First-principles data

Compound, Symmetry, Case, Method, Result, expt.
ordered NaBr0.25Cl0.75, No. 221, -, PBE, static permittivity 7.2, -
hcp Y, P63/mmc, "(11-20) surface, 7.2 Å film", PET-MAD-S 1.6 (machine-learned potential), surface energy 1.13 J/m2, -
AuIn2, No. 129, "O_i (q = 0) center, periodic cell with 24 atoms", r²SCAN+rVV10, density of states within about 0.4 eV of the Fermi level 0.348 states/eV per atom, -
(10-10)-oriented YIn2N3 surface, No. 164, 5.9 Å slab, PET-MAD-S 1.6 (machine-learned potential), surface energy 2.52 J/m2, -
(0001)-oriented Ru3Ga surface, No. 194, 8.6 Å slab, PBEsol, work function 4.80 eV, -
ThSb, -, "(001) film, ca. 13 Å thick, outermost antimony exchanged for arsenic", PBEsol, mean distance to the nearest neighbour 3.017 Å; height between the outermost atoms 9.469 Å; distance from a replaced site to the nearest atom of the rest of the film 2.995 Å, -
PbSiGe6, Amm2, -, PBE, energy of formation 0.13 eV/atom, -
α-cristobalite SiO2, P41212, "(100) surface, 5.0 Å film", r²SCAN+rVV10, surface energy 0.92 J/m2, SiO2 (phase not stated): mean surface energy 0.307 J/m² (silica)
bcc Nb, -, -, r2SCAN, "density of states within about 0.4 eV of the Fermi level 1.365 states/eV per atom; Drude plasma energy (mean over directions) 9.151 eV; resistivity times mean free path, ρλ (mean over directions) 4.017 10⁻¹⁶ Ω m²", "plasma energy 7.21 eV (from infrared Drude fit, optical), product of resistivity and mean free path 3.7 10⁻¹⁶ Ω m² (the empirical constant of Goodman and Kuhn)"
Y3AlF12, Im-3m, -, SevenNet-l3i5 (machine-learned potential), volume 18.9 Å³/atom, -
Al2NAs, No. 115, -, SevenNet-0 (machine-learned potential), volume 15.8 Å³/atom, -
GeBi2Te4, No. 119, -, PBEsol, energy of formation -0.05 eV/atom, "GeBi2Te4 (R-3m): formation enthalpy -114 kJ/mol, or -0.169 eV/atom"
NaLiCu2O4, No. 2, -, r²SCAN+D3(BJ)-ATM, mean electron mass 0.90 m_e, -
WSSe, No. 164, "sheet, layer count 2", HSE06@PBE, ionization energy 4.68 eV, -
SnSi4C5, P3m1, "neutral Si vacancy (site 3 of 4), 30-atom cell, from the pure elements", PET-OMat-S+D3(BJ) (machine-learned potential), defect formation energy 7.24 eV, -
Ta2NbN3, Pmm2, "neutral N vacancy (site 2 of 4), 24-atom cell", PBE, density of states within about 0.4 eV of the Fermi level 0.228 states/eV per atom, -